PBEsol+D3(BJ) predicts that CaSnO3 in R-3 has a theoretical electronic band gap of 3.1 eV. In the lab, it shows a band gap of 4.4 eV (powder, optical absorption).
OFR2 predicts that the Nb-Au compound Nb$_8$Au in I4/mmm, No. 139 (+2% biaxial strain parallel to (001), zero out-of-plane strain) has a DOS near E$_F$ (about ±0.2 eV) of 0.952 states/eV per atom.
LDA (VWN) gives the Sc-Rh-Al compound ScRh$_4$Al$_3$ in Pmmm, No. 47 (fixed ScRh$_4$Ga$_3$ cell) a DOS near E$_F$ (about ±0.2 eV) of 0.290 states/eV per atom.
SevenNet-0 (machine-learned potential) predicts that the rubidium gold fluoride RbAuF$_4$ in P4/mmm, No. 123 has a cell volume per atom of 21 Å³ per atom. Experiment gives RbAuF4 (I4/mcm) a volume of 18.86 Å³/atom (diffraction).
PBEsol gives the lead magnesium tin sulfide Pb$_2$MgSn$_2$S$_5$ in R$\bar{3}$m, No. 166 a ΔE$_f$ of -0.7 eV/atom.
HSE06 gives the tantalum cobalt silicide TaCo$_6$Si$_5$ in Cmmm, No. 65 (at 6 GPa) a theoretical electronic band gap of 0.0 eV.
OFR2 predicts that K2AlF6 in P-3m1 (at 15 GPa) has a DOS near E$_F$ (about ±0.2 eV) of 1.206 states/eV per atom.
r²SCAN+rVV10 predicts that F$_4$H$_2$K$_3$Lu in C2/m, No. 12 has a ΔE$_f$ of -2.5 eV/atom.
r²SCAN+rVV10 gives SnSTe in P2/m an a-axis length of 6.484 Å, a length of lattice vector b of 3.887 Å, a unit-cell edge length c of 6.692 Å, a calculated density of 5.495 g/cm³, a mean NN distance of 2.711 Å and a conventional unit-cell parameter β of 94.23 °.
PBEsol gives SrZn5Bi4 in P-3m1 a theoretical electronic band gap of 0.0 eV.
r2SCAN gives the lithium silver fluoride Li$_2$AgF$_3$ in P$\bar{3}$m1, No. 164 an E$_{onset}$ (α = 10 μm⁻¹) of 4.281 eV, a R(589 nm) of 7.136 %, an index of refraction at 589 nm of 1.729, an imaginary part of the refractive index at 589 nm of 0.000, an index of refraction at 193 nm of 1.594 and an imaginary part of the refractive index at 193 nm of 0.660.
MS-PBEl gives the cesium scandium iodide Cs$_2$ScI$_5$ in P4/mmm, No. 123 (under uniaxial strain of -0.75% in the [001] direction) a strain energy per atom of 0.285 meV atom⁻¹ and a uniaxial stress (+ tensile, − compressive) of -0.190 GPa.
PBEsol predicts that the Au-Al compound AuAl in P2$_1$/m, No. 11 has a compression modulus of 122 GPa.
r2SCAN predicts that CuBiO2 in P63/mmc has a directionally averaged hole effective mass (harmonic mean) of 1.497 m_0 and a median energy of optical transitions of 5.158 eV.
r2SCAN gives the iron gallium germanide Fe$_{12}$GaGe$_3$ in Imm2, No. 44 (spin polarization neglected) (remark: doubtful: it includes the strain energy of another functional's geometry) a relative energy vs. the run started from ferromagnetic order of 835.0 meV per Fe atom.
optPBE-vdW gives ordered W$_{1.5}$Mo$_{1.5}$Pt in P$\bar{4}$m2, No. 115 a theoretical electronic band gap of 0.0 eV.
v2-sregTM predicts that the calcium hafnium platinum oxide Ca$_4$HfPtO$_8$ in P2/m, No. 10 has a median energy of optical transitions of 7.521 eV.
PET-OMAD-S (machine-learned potential) gives the tantalum selenide Ta$_2$Se$_3$ in P2$_1$/m, No. 11 (under uniaxial strain of +0.5% in the [100] direction) a cell volume per atom of 19 Å³ per atom.
PBEsol gives ordered In$_{0.75}$Ga$_{0.25}$As$_{0.5}$Sb$_{0.5}$ in Fmm2, No. 42 ((001) in-plane biaxial strain of +1.5%) a cell volume per atom of 30 Å³ per atom.
r2SCAN gives V3Mn2ReCo3Pt3 in P-1 (remark: doubtful) a total magnetic moment per atom of 0.6 μB per atom.
HLE16 predicts that CaBi2ZrO6 in R3 has a theoretical electronic band gap of 4.2 eV.
TASK predicts that Bi$_2$Ni$_2$P$_2$Pd$_2$Zr$_3$ in Pm, No. 6 has a DOS near E$_F$ (about ±0.4 eV) of 0.342 states/eV per atom.
HSE03 gives the Rh-Zn-Pt compound Rh$_6$ZnPt in Cmmm, No. 65 a cell volume per atom of 14 Å³ per atom.
MS-B86bl gives the Ca-Au-Al compound Ca$_5$Au$_4$Al in P4/mmm, No. 123 (fixed Ca$_5$Au$_4$In cell) a DOS near E$_F$ (about ±0.2 eV) of 0.655 states/eV per atom.
r2SCAN predicts that Po in R$\bar{3}$m, No. 166 (remark: doubtful) has a cell volume per atom of 37 Å³ per atom. Experiment gives it a volume of 36.61 Å³/atom (diffraction).
r2SCAN gives MgPbSn2Te4 in Imma (Imma order with 46% unlike pairs) a ΔE vs. P2/m order of 0.081 meV atom⁻¹.
HSE06 gives Ba$_2$GdO$_6$Sb double perovskite a theoretical electronic band gap of 5.6 eV. When it is measured, the band gap is 4.46 eV (UV-Vis reflectance).
r²SCAN+rVV10 gives the tin bromide SnBr$_2$ in P$\bar{3}$m1, No. 164 a compression modulus of 16 GPa.
BLYP predicts that ordered Mo$_{0.5}$W$_{0.5}$Co$_2$Ni in Cmmm, No. 65 ((010) in-plane biaxial strain of +1.2%) has a DOS near E$_F$ (about ±0.2 eV) of 1.169 states/eV per atom.
optPBE-vdW predicts that FH$_5$SnTl$_2$ in I4mm, No. 107 has a median energy of optical transitions of 5.371 eV.
PET-MAD-S 1.6 (machine-learned potential) predicts that ordered HgS$_{0.375}$Se$_{0.5}$Te$_{0.125}$ in P4/mmm, No. 123 has a compression modulus of 57 GPa.
MACE-MPA-0 (machine-learned potential) gives NbMoW5 in Cm an elastic modulus C$_{44}$ of 154.1 GPa, a Voigt-Reuss-Hill Poisson ratio ν$_{VRH}$ of 0.325, a longitudinal wave velocity of the polycrystalline aggregate of 5.690 km/s, a polycrystalline transverse sound velocity of 2.898 km/s and a Θ$_D$ (elastic) of 381.5 K.